[r2SCAN+SOC] Hg1 Mg1 S2 in P3m1, conduction electrons: peak τ-scaled power factor σS²/τ at 300 K = 1.6 ×10¹⁰ W/(m K² s), peak τ-scaled power factor σS²/τ at 600 K = 4.3 ×10¹⁰ W/(m K² s), peak τ-scaled power factor σS²/τ at 900 K = 7.7 ×10¹⁰ W/(m K² s)
[r2SCAN] Hf1 Ni4 P2 in P4₂/mnm: calculated band gap including spin-orbit coupling = 0.00 eV
[r2SCAN] Hf2 In1 Ni2 Sb1 in I4̄2d: ν of the strongest IR band = 226 cm-1, intensity of the strongest infrared line = 984 km/mol, total infrared absorption intensity = 1662 km/mol, highest longitudinal-optic (LO) polar mode frequency = 251 cm-1
[r2SCAN+SOC] In1 La1 O1 Se2 in P4/nmm (remark: The undoped crystal's own electrons and holes change the coefficient by 10 μV/K or more up to 10¹⁸ per cm³ at 900 K, and the second set's often at heavier doping and lower temperature too. Those values hang on the gap, and on giving electrons and holes the same relaxation time. r2SCAN usually makes a gap too narrow. HSE06 gives these bands a gap of 1.59 eV): undoped conductivity σ divided by scattering time τ at 600 K = 0.00016 ×10¹⁸ per Ω m s, undoped conductivity σ divided by scattering time τ at 900 K = 0.0087 ×10¹⁸ per Ω m s
[r2SCAN] silver tetrafluoroaurate (AgAuF₄) in I4/mcm: ε(0) = 6.0
[r2SCAN] Co2 Ge1 S4 in Fd3̄m, for T = 600 K: force from third-order IFCs as % of that from second-order IFCs at classical thermal displacements = 29, percent of heat-carrying phonon scattering due to four-phonon processes = 7, percentage of lattice thermal conductivity from wave-like tunnelling = 19
[r2SCAN] Ca2 O6 Sb1 Y1 in Pc: ν of the strongest IR band = 384 cm-1, intensity of the strongest infrared line = 730 km/mol, total infrared absorption intensity = 7340 km/mol, highest longitudinal-optic (LO) polar mode frequency = 715 cm-1
[HSE06+SOC] Ag1 Ba1 La1 Se3 in Cmcm, p-type conduction: Seebeck coefficient S at T = 900 K and doping concentration 1e+18 cm⁻³ = 659 μV K⁻¹, Seebeck coefficient S at T = 900 K and doping concentration 1e+19 cm⁻³ = 462 μV K⁻¹, Seebeck coefficient S at T = 900 K and doping concentration 1e+20 cm⁻³ = 269 μV K⁻¹, Seebeck coefficient S at T = 900 K and doping concentration 1e+21 cm⁻³ = 111 μV K⁻¹
[r2SCAN+SOC] Ag6SeSF2 in P1, electrons (remark: The undoped crystal's own electrons and holes change the coefficient by 10 μV/K or more up to 10¹⁸ per cm³ at 900 K, and the second set's often at heavier doping and lower temperature too. Those values hang on the gap, and on giving electrons and holes the same relaxation time. r2SCAN usually makes a gap too narrow. HSE06 gives these bands a gap of 1.28 eV): peak τ-scaled power factor σS²/τ at 300 K = 3.9 ×10¹⁰ W/(m K² s), peak τ-scaled power factor σS²/τ at 600 K = 12 ×10¹⁰ W/(m K² s), peak τ-scaled power factor σS²/τ at 900 K = 22 ×10¹⁰ W/(m K² s)
[HSE06+SOC] MgGeP2 in P-4m2, holes: Seebeck coefficient S at T = 600 K and doping concentration 1e+18 cm⁻³ = 724 μV K⁻¹, Seebeck coefficient S at T = 600 K and doping concentration 1e+19 cm⁻³ = 526 μV K⁻¹, Seebeck coefficient S at T = 600 K and doping concentration 1e+20 cm⁻³ = 330 μV K⁻¹, Seebeck coefficient S at T = 600 K and doping concentration 1e+21 cm⁻³ = 151 μV K⁻¹
[HSE06+SOC] barium diselenide (BaSe₂) in C2/c: undoped conductivity σ divided by scattering time τ at 900 K = 0.0020 ×10¹⁸ per Ω m s
[r2SCAN+U and HSE06] Ba1 Ir1 Ni1 O6 in P312: highest longitudinal-optic (LO) polar mode frequency = 681 cm-1
[r2SCAN+rVV10] C₈H₆O₆Pb in P1̄: specific heat cv at 298 K = 0.577 J/g·K
[r2SCAN] hexagonal nickel(II) sulfide: average volume per atom = 14.0 Å³/atom [measured: volume 13.71 Å³/atom (300 K, diffraction)]
[r2SCAN+U] K₂CrCl₅·H₂O in Pnma: specific heat cv at 298 K = 0.683 J/g·K
[r2SCAN+SOC] ZnTiN2 in Pna21, holes: peak τ-scaled power factor σS²/τ at 300 K = 22 ×10¹⁰ W/(m K² s), peak τ-scaled power factor σS²/τ at 600 K = 46 ×10¹⁰ W/(m K² s), peak τ-scaled power factor σS²/τ at 900 K = 62 ×10¹⁰ W/(m K² s)
[r2SCAN] Cr1 Cu1 S3 Sr1 in Cmcm, for T = 300 K: ω at 50% κph accumulation = 66 cm-1, ω at 90% κph accumulation = 167 cm-1
[r2SCAN] Eu1 K1 Na1 O5 Ta1 in P4/nmm: one-dimensional rms displacement of K atoms at 0 K = 0.068 Å, one-dimensional rms displacement of Na atoms at 0 K = 0.058 Å, one-dimensional rms displacement of Eu atoms at 0 K = 0.032 Å, one-dimensional rms displacement of Ta atoms at 0 K = 0.029 Å, one-dimensional rms displacement of O atoms at 0 K = 0.060 Å
[HSE06+SOC] SbAs3Se6 in P21/m: intrinsic carrier concentration ni at T = 600 K = 1.1e+16 per cm³, intrinsic carrier concentration ni at T = 900 K = 4.3e+17 per cm³
[r2SCAN] Zn2InSbO6 in R3, at 300 K: lattice contribution to the thermal conductivity along a within one grain of size 100 nm = 3.5 W m⁻¹ K⁻¹, b-axis κph within one 100 nm crystallite = 3.5 W m⁻¹ K⁻¹, intragranular κ_lat along the c axis (grain size 100 nm) = 3.5 W m⁻¹ K⁻¹
[r2SCAN] CuGa5Se8 in P-42m, at 300 K: lattice thermal conductivity κL in the a direction = 7.3 W m⁻¹ K⁻¹, b-axis lattice thermal conductivity = 7.3 W m⁻¹ K⁻¹, lattice thermal conductivity along [001] = 4.8 W m⁻¹ K⁻¹
[r2SCAN+SOC] Ag1 Cd1 Cu1 Ge1 Se4 in I4̄, conduction electrons (remark: The undoped crystal's own electrons and holes change the coefficient by 10 μV/K or more up to 10¹⁸ per cm³ at 600 K and up to 10¹⁹ at 900 K, and the second set's often at heavier doping and lower temperature too. Those values hang on the gap, and on giving electrons and holes the same relaxation time. r2SCAN usually makes a gap too narrow. HSE06 gives these bands a gap of 0.76 eV): Seebeck coefficient S at T = 300 K and doping concentration 1e+18 cm⁻³ = -125 μV K⁻¹, Seebeck coefficient S at T = 300 K and doping concentration 1e+19 cm⁻³ = -51 μV K⁻¹
[r2SCAN+SOC] Be2 Mg1 P2 in P3̄m1 (remark: The undoped crystal's own electrons and holes change the coefficient by 10 μV/K or more up to 10¹⁸ per cm³ at 900 K, and the second set's often at heavier doping and lower temperature too. Those values hang on the gap, and on giving electrons and holes the same relaxation time. r2SCAN usually makes a gap too narrow. HSE06 gives these bands a gap of 1.26 eV): ratio of a-axis electrical conductivity to relaxation time at 600 K without doping = 0.00020 ×10¹⁸ per Ω m s, ratio of a-axis electrical conductivity to relaxation time at 900 K without doping = 0.012 ×10¹⁸ per Ω m s, intrinsic c-axis conductivity per unit relaxation time (σc/τ) at T = 600 K = 0.00021 ×10¹⁸ per Ω m s, intrinsic c-axis conductivity per unit relaxation time (σc/τ) at T = 900 K = 0.012 ×10¹⁸ per Ω m s
[r2SCAN+U+rVV10] vanadium(II) bromide (VBr₂) in P3̄m1: mean V on-site force constant = 128 N/m, mean Br on-site force constant = 85 N/m